compound, space group, system, theory, remark, result, experiment
Lu2Te5O13, "P-1, triclinic", -, r2SCAN+D4, -, computed min. direct gap 3.55 eV, -
Ir2CeSi2, "P4/nmm, tetragonal", -, r²SCAN, -, bulk elastic modulus 178 GPa, -
Ag3PS4, "Pmn21, orthorhombic", -, r2SCANh, -, average volume per atom 21.5 Å³ per atom, volume 21.32 Å³/atom (diffraction)
Al3PtSc2, "R-3m, rhombohedral", -, r²SCAN, -, average volume per atom 17.3 Å³ per atom, -
GdCd4O10B3, "Cm, monoclinic", -, GGA-PBE, -, total magnetic moment per atom 0.00 μ_B/atom, -
MoLi3Br6, "P31m, trigonal", -, r2SCAN+D4, -, total magnetic moment per atom 0.00 μ_B/atom, -
GdOBr, "P4/nmm, tetragonal", -, r2SCAN+rVV10, -, ρ_calc 6.89 g/cm^3; energy relative to the most stable decomposition products -133 meV per atom; cohesion energy 6.09 eV/atom, -
MgY2Ge2, "P4/mbm, tetragonal", -, GGA-PBE, -, average volume per atom 22.6 Å³ per atom, -
HBSO5, I212121, -, GGA-PBE, -, ΔEf -1.45 eV/atom, -
Fe2AcTbO6, "Pmc21, orthorhombic", -, r2SCAN+U, -, ΔEf -2.84 eV/atom, -
Li5Ca3MnN6, R3, -, r²SCAN, -, ΔEf -0.73 eV/atom, -
Lu2RbF7, "Cmmm, orthorhombic", -, r2SCAN+rVV10, -, ΔEf -4.17 eV/atom, -
CoFeLiAs2, "Pmmn, orthorhombic", -, "the learned potential PET-OMATPES, at its own relaxed structure and not DFT's", -, "volume after relaxation with a machine learning potential 15.81 Å³ per atom; E_f (MLIP energies, MLIP-relaxed geometries) -0.265 eV/atom; ΔE_MLIP vs. competing phases (all phases MLIP-relaxed) 141 meV per atom", -
Fe2ClF5, "I41md, tetragonal", -, r2SCAN+U, -, maximum altermagnetic spin splitting 0.40 eV; avg. altermagnetic splitting ΔE_avg 0.035 eV; E(lowest non-altermagnetic order) − E(lowest altermagnetic order) 16.4 meV per magnetic atom, -
Nb4YN5, "R-3m, rhombohedral", -, r²SCAN, -, bulk elastic modulus 294 GPa, -
Ti2AgLaO6, "R32, rhombohedral", -, HSE06, -, average volume per atom 11.6 Å³ per atom, -
PaCo2Si2, I4/mmm, -, r²SCAN, -, total magnetic moment per atom 0.08 μ_B/atom, -
AsSCl, "Pnma, orthorhombic", -, HSE06, -, computed energy gap 2.34 eV, -
Co3Ge2, "C2/m, monoclinic", -, r²SCAN, -, maximum local moment m_max 1.54 μ_B; absolute spin polarisation at the Fermi level 0.0 %, -
monoclinic CoNa2SiO4, -, "double counting: following, kelvin: 600", PBEsol+DMFT at 600 K, -, "spectral weight on magnetic ions normalised to the total at the poorer edge of the DMFT energy gap, assigned 0 if there is no gap or a broad band sets it 0.0 %; DMFT lasting moment m averaged over the Co sites 2.9 μ_B", -
Nd2O2Se, "P-3m1, trigonal", -, HSE06, 4f levels left out, computed min. direct gap 3.63 eV, -
MnLu2K2O5, "R3m, rhombohedral", -, r²SCAN, -, ΔEf -2.79 eV/atom, -
Mn2Co3Na4O10, "P-1, triclinic", -, r2SCAN+U, -, ΔEf -1.69 eV/atom, -
hexagonal LaCl3, -, -, r²SCAN, -, average volume per atom 27.0 Å³ per atom, -